{"formula": "MoN12", "sg": "R-3", "xc": "r2SCAN", "V/N [Å^3/atom]": 18}
{"formula": "orthorhombic Ti2SeS2", "sg": "Cmc21", "xc": "r²SCAN+rVV10", "V/N [Å^3/atom]": 18}
{"formula": "monoclinic Mo3As5", "sg": "C2/m", "xc": "r²SCAN+rVV10", "V/N [Å^3/atom]": 17}
{"formula": "Mn2AlO2F3", "sg": "Cc", "xc": "r²SCAN+U", "V/N [Å^3/atom]": 11}
{"formula": "orthorhombic Sr3ZrSe5", "sg": "Pmma", "xc": "r2SCAN", "V/N [Å^3/atom]": 32}
{"formula": "Cu3Ga2P4", "sg": "Cmcm", "xc": "r²SCAN+rVV10", "V/N [Å^3/atom]": 17}
{"formula": "triclinic Na4TcSe5", "sg": "P-1", "case": "spin polarization neglected", "xc": "r2SCAN", "V/N [Å^3/atom]": 24}
{"formula": "tetragonal LiMgZnAlTe4", "sg": "I-4", "xc": "r²SCAN+rVV10", "V/N [Å^3/atom]": 30}
{"formula": "rhombohedral Ag2InAlO4", "sg": "R-3m", "xc": "r2SCAN", "V/N [Å^3/atom]": 12}
{"formula": "InV3O8", "sg": "C2", "xc": "r²SCAN+U", "V/N [Å^3/atom]": 13}
{"formula": "hexagonal LuRu2", "sg": "P63/mmc", "xc": "r2SCAN", "V/N [Å^3/atom]": 17}
{"formula": "monoclinic Pt4Ge5", "sg": "P21/m", "xc": "r2SCAN", "V/N [Å^3/atom]": 17}
{"formula": "Mo5O14Cl2", "sg": "Cm", "xc": "r²SCAN+rVV10", "V/N [Å^3/atom]": 15}
{"formula": "Hf3WN6", "sg": "Cmc21", "xc": "r2SCAN", "V/N [Å^3/atom]": 12}
{"formula": "tetragonal La2Yb2Te5", "sg": "P-4m2", "xc": "r²SCAN+rVV10", "V/N [Å^3/atom]": 34}
{"formula": "AlV2O4", "sg": "I41md", "experiment": "AlV2O4 (Fd-3m): volume 9.82 Å³/atom (diffraction)", "xc": "HSE06", "V/N [Å^3/atom]": 10}